We ran HSE06@PBE on B1 AlN and found that its computed band gap is 5.90 eV. Measurements on AlN (wurtzite, P63mc) find a band gap of 6.2 eV (300 K, direct). When PbCa2F6 (space group P-3m1) is calculated with PBE0@PBE, the computed band gap is 6.80 eV. When the (110) surface of cristobalite-like GeSe2 (space group I-42d) (10.2 Å film) is calculated with DFT (r2SCAN), the computed band gap is 1.67 eV. In the lab, bulk GeSe2 (amorphous) shows an optical gap of 2.2 eV (optical absorption). When YNi4B (space group P6/mmm) is calculated with DFT (PBEsol), the computed band gap is 0.00 eV. Measurements on YNi4B (P6/mmm) find a band gap of 0 eV (a metal, no gap). When cubic Sr<sub>2</sub>CaMoO<sub>6</sub> (space group #225) is calculated with DFT (PBE), the computed band gap is 2.05 eV. In the lab, Sr2CaMoO6 (P21/c) shows an optical gap of 2.7 eV (at room temperature, from the onset of optical absorption). When alpha-NaCoO<sub>2</sub> (11-20) (7.2-Å-thick slab) is calculated with r2SCAN+rVV10, the computed band gap is 0.41 eV. When the (001) surface plane of clausthalite (PbSe) (6.2-Å-thick slab) is calculated with DFT-LDA, the computed band gap is 1.06 eV. Experiment gives bulk PbSe (rocksalt, Fm-3m) a band gap of 0.26 eV (direct). When rhombohedral ZnCdC<sub>2</sub>O<sub>6</sub> (space group #148) is calculated with HSE06@PBE, the computed band gap is 5.27 eV.